| crystal | space group | system | functional | remark | result | measured |
|---|---|---|---|---|---|---|
| trigonal AgIn intermetallic | P-3m1, no. 164 | +3% biaxial strain in the (0001) plane | r2SCAN | doubtful: the k-mesh, or the interpolation on it, may be too coarse | density of electronic states g(E) within roughly 0.2 eV on either side of the Fermi level 0.336 states/eV per atom; mean Fermi velocity ⟨v_F⟩ 10.12 10⁵ m/s | - |
| monoclinic Ge2 N1 O1 P1 | Cc, no. 9 | - | HSE06@PBE | - | calculated E_g (direct) 3.436 eV | - |
| rhombohedral Al2 As1 P1 | R-3m, no. 166 | +2% biaxial strain in the (0001) plane | PBE | - | strain along the (0001) plane normal -1.888 % | - |
| orthorhombic As4 B1 Sb3 | Amm2, no. 38 | - | MACE-MPA-0 (machine-learned potential) | doubtful: it relaxed to a cell whose proportions differ from the given one's by over 8%; without LO-TO splitting | highest optical phonon frequency at Γ 450 cm^-1 | - |
| monoclinic molybdenum rhenium sulfide MoReS4 | C2/m, no. 12 | -1% uniaxial strain along [001] | PBE+D3(BJ) | - | cell volume per atom 16.9 Å³ per atom | - |
| In3Al3AsSb5 | Pm | - | PET-OMAD-S (machine-learned potential) | - | formation energy per atom -0.11 eV/atom | - |
| orthorhombic cadmium zinc selenide Cd4Zn3Se7 | Imm2, no. 44 | - | PBE | - | cell volume per atom 27.0 Å³ per atom | - |
| RuNiCo | P3m1 | - | PBEsol | doubtful | theoretical density 10.45 g/cm³; average nearest-neighbour interatomic distance 2.488 Å; lattice constant a 2.558 Å; lattice constant c 6.132 Å; mean bond length between the Ni site and its 12 nearest neighbours 2.539 Å | - |
| rhombohedral cadmium tin oxide CdSnO3 | R32, no. 155 | +1% biaxial strain in the (11-20) plane | MACE-MPA-0 (machine-learned potential) | - | cell volume per atom 13.5 Å³ per atom | - |
| wurtzite InAs | P63mc | - | HSE06 | - | calculated E_g (direct) 0.208 eV | InAs (wurtzite, P63mc): band gap = 0.48 eV (nanostructure, 10 K, polarized photocurrent spectroscopy) |
| rhombohedral calcium magnesium zinc oxide Ca2MgZn3O6 | R3, no. 146 | - | HSE06@PBE | - | calculated bandgap energy 3.31 eV | - |
| trigonal titanium platinum selenide Ti2Pt3Se10 | P-3m1, no. 164 | - | r2SCAN+rVV10 | - | density of electronic states g(E) within roughly 0.4 eV on either side of the Fermi level 0.253 states/eV per atom | - |
| orthorhombic C2 Ca1 O6 Sr1 | Pmc21, no. 26 | +1.5% biaxial strain in the (001) plane | LDA | - | effective mass of electrons 1.17 m_e | - |
| rhombohedral lithium copper thallium arsenide Li2CuTlAs2 | R3m, no. 160 | at 10 GPa | PBE | - | cell volume per atom 17.1 Å³ per atom | - |
| monoclinic Zr4PtZn intermetallic | C2/m, no. 12 | - | PET-OMat-S (machine-learned potential) | - | lowest zone-center optical phonon frequency (negative if imaginary) 46.19 cm^-1 | - |
| AlBiFe2O6 | R3 | -1.5% uniaxial strain along [0001] | PBEsol | - | magnetic moment per atom 0.00 Bohr magnetons per atom | - |
| nitratine (NaNO3) | - | +1% uniaxial strain along [11-20], other dimensions held | r2SCAN | doubtful | direction-averaged hole mass m_h (harmonic mean) 6.966 m_e | - |
| vacancy-ordered double perovskite Rb2TeCl6 | - | - | PET-MAD-S 1.6 (machine-learned potential) | - | cell volume per atom 30.4 Å³ per atom | volume = 29.77 Å³/atom (diffraction) |
| antiperovskite Fe3GaC | - | spins alternating (111) planes | r2SCAN | - | cell volume per atom 11.3 Å³ per atom | - |
| WSiC2 | P63mc | - | MACE-MPA-0 (machine-learned potential) | - | bulk modulus K 191 GPa | - |
| tetragonal calcium zirconium titanium oxide Ca2ZrTiO6 | P4mm, no. 99 | - | rigid-ion Morse (force field) | doubtful: it relaxed to a cell whose proportions differ from the given one's by over 8% | bulk modulus K 154 GPa | - |
| Sn3SiC4 | P-43m | - | LDA | - | lattice constant a 4.822 Å; theoretical density 6.402 g/cm³; average nearest-neighbour interatomic distance 2.003 Å; minimum first-shell distance around Sn 2.152 Å; distance from Sn to its farthest first-shell neighbor 2.152 Å | - |
| trigonal hafnium niobium molybdenum nitride HfNb2Mo3N6 | P3m1, no. 156 | +3% uniaxial strain along [1-100], other dimensions held | r2SCAN | - | average nearest-neighbour interatomic distance 2.221 Å; minimum first-shell distance around Mo 2.203 Å; distance from Mo to its farthest first-shell neighbor 2.235 Å | - |
| trigonal Br2 Cu3 I1 | P-3m1, no. 164 | - | MACE-MPA-0 (machine-learned potential) | - | cell volume per atom 21.2 Å³ per atom | - |
| rock-salt ZrN | Fm-3m | - | PBE | - | cell volume per atom 12.1 Å³ per atom | volume = 11.99 Å³/atom (diffraction) |
| Li2TiF6 | P42/mnm | -1.5% uniaxial strain along [100], other dimensions held | B3LYP | - | calculated E_g (direct) 6.819 eV | - |
| rhombohedral magnesium cadmium tin oxide MgCdSn2O6 | R3, no. 146 | at 8 GPa | HSEsol | - | calculated E_g (direct) 3.433 eV | - |
| tetragonal RuNiAl3 intermetallic | I4mm, no. 107 | -2% biaxial strain in the (110) plane | SevenNet-l3i5 (machine-learned potential) | - | E_strained − E_unstrained 8.088 meV per atom; mean in-plane stress (negative in compression) -5.025 GPa | - |
| Y2Sc3N5 | R-3m | - | PBE | doubtful: it includes the strain energy of another functional's geometry | formation energy per atom -2.01 eV/atom | - |
| rhombohedral scandium indium nitride ScInN2 | R-3m, no. 166 | - | r2SCAN+rVV10 | without LO-TO splitting | highest optical phonon frequency at Γ 603 cm^-1 | - |
| monoclinic Cs1 H2 O4 Sb1 | P21, no. 4 | -2.25% biaxial strain in the (001) plane, other dimensions held | HSE06@PBE | - | calculated bandgap energy 4.53 eV | - |
| trigonal indium gold antimonide InAuSb2 | P3m1, no. 156 | - | revPBE | - | cell volume per atom 34.5 Å³ per atom | - |